Simulation summary

Hf4Mo2BN (#164), at 4 GPa
functional: PBE
change in volume: -2.232 %

ZrO2 (Pca21), +3% uniaxial strain along [010]
functional: PBE
computed smallest direct gap: 3.962 eV
experimental value: unstrained ZrO2 (monoclinic, P21/c): smallest direct gap 5.3 eV (electron energy loss spectroscopy)